orthorhombic CoRu₂Hf₃As₃ (Amm2) by DFT-PBE → mean atomic volume 16 Å³/atom
Ge5Si3 (P3m1), +2.4% biaxial strain in the (0001) plane by DFT-PBEsol → mean atomic volume 23 Å³/atom
rhombohedral Zr₃Si₃N₈ (R3), -1.5% isotropic strain within the (0001) plane by DFT-PBEsol → mean atomic volume 11 Å³/atom
B2 TaRu (Pm-3m) by AM05 → mean atomic volume 15 Å³/atom [observed: volume = 16.19 Å³/atom (diffraction)]